DFT results

Crystal; Space group; Method; Average volume per atom [Å³ per atom]; experiment
MgAl2S4; R-3m; rVV10; 21; MgAl2S4 (Pnma): volume = 19.10 Å³/atom (diffraction)
GeSe2; P63mc; optPBE-vdW; 24; -